Calculated properties

BEEF-vdW run on Fe3 Mn2 Pd3 (space group Pmmm, #47) (remark: not the ground state) finished: DOS within ~0.2 eV of EF = 0.989 states/eV per atom, DOS spin polarization near EF = -63.76 %, maximum site-projected spin moment = 3.555 Bohr magnetons
sX-LDA run on A15 Nb3Si (space group Pm-3n, #223), +2.4% uniaxial strain along [001], other dimensions held finished: calculated E_gap = 0.00 eV; vs experiment: unstrained Nb3Si (Pm-3n): band gap 0 eV (a metal, no gap)
MACE-MPA-0 (machine-learned potential) run on Al1 Ca3 N1 Sb2 (space group Immm, #71) finished: bulk modulus B = 54 GPa
GW (G₀W₀@HSE06) run on 1T-HfSe2 (space group P-3m1, #164) finished: calculated minimum direct energy gap = 2.571 eV; vs experiment: smallest direct gap 2.02 eV (1T, reflectivity)